Computed values

Crystal	Space group	System	measured	Method	Remark	Result
KBaSnNbO6	F-43m	-	-	MACE-MPA-0 (machine-learned potential)	-	energy of formation -2.47 eV per atom
V4Co4N	Imm2	-	-	DFT-PBEsol	-	longest distance from N to its first shell of neighbours 1.933 Å
AlP	P63/mmc	-	-	DFT (r2SCAN)	-	volume 19.6 Å³ per atom
SnSi3Ge4	P-4m2	-	-	HSEsol	-	calculated band gap 0.73 eV
ZrPtSi2	Pmn21	-	-	PET-OMAD-S (machine-learned potential)	without LO-TO splitting	top optical phonon 371 cm⁻¹
Co3PtSiGe	Pm	-	-	DFT (LDA)	doubtful: it includes the strain energy of another functional's geometry	energy of formation -0.36 eV per atom
NiSe	P42/mmc	-	-	PET-OMat-S (machine-learned potential)	-	elastic constant C44 8.10 GPa; Poisson's ratio (Hill average) 0.404
Bi2SeTe2	-	freestanding sheet	-	DFT-PBE	-	mean distance to the nearest neighbour 3.076 Å; height between the outermost atoms 7.275 Å; lattice constant a 4.337 Å; mean distance from the Bi site to its 6 nearest neighbours 3.095 Å
LiMgCrF6	P321	-	-	DFT (r2SCAN)	-	calculated gap between filled and empty bands at the mesh's k-points, which can be wider than the band gap (0 if under 0.1 eV) 3.41 eV
YZn3PAs2	P-6m2	-	-	DFT (LDA)	-	hole mass (harmonic mean over directions) 0.130 m_e
TaNbMo6	P4/mmm	-	-	DFT-PBEsol	-	density of states within about 0.2 eV of the Fermi level 0.756 states/eV per atom
defect chalcopyrite CdGa2S4	I-4	-	hole mass 0.59 m_e (single crystal, 10 K, analysis of measured exciton spectra)	DFT-PBE	doubtful	hole mass (harmonic mean over directions) 0.520 m_e
InGa2Sb3	I-4m2	+2.4% biaxial strain in the (100) plane	-	DFT (r2SCAN)	-	energy relative to the unstrained cell 10.50 meV/atom; mean in-plane stress, positive in tension 2.283 GPa
Co2GeSi	Pmn21	-	-	RPBE	-	density of states within about 0.2 eV of the Fermi level 0.479 states/eV per atom; spin polarisation near the Fermi level -21.59 %; largest spin moment on one atom 0.430 μB
Ga5AlN6	Cm	-	-	GFN1-xTB (tight binding)	-	volume 12.9 Å³ per atom
Pb2ZrTiO6	I4/m	-	-	BLYP	-	lowest optical phonon at the zone centre (negative if imaginary) -104.3 cm⁻¹
InGaAl2Se6	Cm	-	-	HSE06@PBE	-	calculated smallest direct gap 2.093 eV
Ti2RhAl	P4/mmm	-	-	PET-OMat-S (machine-learned potential)	-	lowest optical phonon at the zone centre (negative if imaginary) 151.7 cm⁻¹
FePtNi	P3m1	-	-	optB86b-vdW	-	volume 12.9 Å³ per atom
Mo	Im-3m	-	-	PW91	-	density of states within about 0.2 eV of the Fermi level 0.614 states/eV per atom; mean Fermi velocity 8.237 10⁵ m/s
LaScTe3	P3m1	-	-	GW (G0W0@PBE)	-	calculated smallest direct gap 2.223 eV
Cu4AlGa3O8	P-3m1	-	-	MACE-MPA-0 (machine-learned potential)	-	volume 11.2 Å³ per atom
SrPbZr2O6	P4/mmm	-	-	DFT-PBEsol	-	volume 14.2 Å³ per atom
HgZn3S4	P3m1	-	-	Stillinger-Weber (force field)	-	bulk modulus 83 GPa